Within PBEsol, Sc3In2AlN6 (C2/m) (ε_biax = -1.6% in the (001) plane) is found to have a calculated band gap of 1.03 eV.
Within PBEsol+U, Cd4Zn2S3Se3 (P3m1) is found to have a calculated band gap of 0.71 eV.
Within r2SCAN, PbSb2O6 (P-31m) (at 4.5 GPa) is found to have a calculated band gap of 2.45 eV. Experimentally, PbSb2O6 (P-31m) has an optical gap of 3.54 eV (taking the edge as indirect, at an unstated temperature, by diffuse reflectance, on a powder).
Within HSE06@PBE, MgZn2O3 (R3) (at 10 GPa) is found to have a calculated band gap of 3.53 eV. Experimentally, MgZn2O3 (alloy, P63mc) has a band gap of 3.99 eV (film, optical transmission).
LaYNb2O8 (C2) was studied in LDA, where its calculated band gap equals 3.48 eV.
Within PBE0@PBE, gold(I) sulfide (Au2S) (Pn-3m) is found to have a calculated band gap of 3.55 eV.
AlAg (C2/m) (-0.5% biaxial strain in the (100) plane) was studied in PBEsol, where its calculated band gap equals 0.00 eV.
Al2AsSb (P-4m2) was studied in mBJ, where its calculated band gap equals 1.38 eV.
Within PBE+D3(BJ)+SOC, AuInSeTe (R3m) is found to have a calculated band gap of 0.00 eV.
Ba3Al2Si2 (Immm) was studied in PBE+D3, where its calculated band gap equals 0.00 eV.
Within r2SCAN, kesterite-type Cu2ZnGeTe4 (ε_biax = +1.6% in the (001) plane) is found to have a calculated band gap of 0.00 eV.
ReO3-type tungsten trioxide (ε_biax = +0.8% in the (110) plane) was studied in GW (G₀W₀@PBE), where its calculated band gap equals 1.09 eV. Experiment gives unstrained WO3 (P21/c) a band gap of 2.75 eV.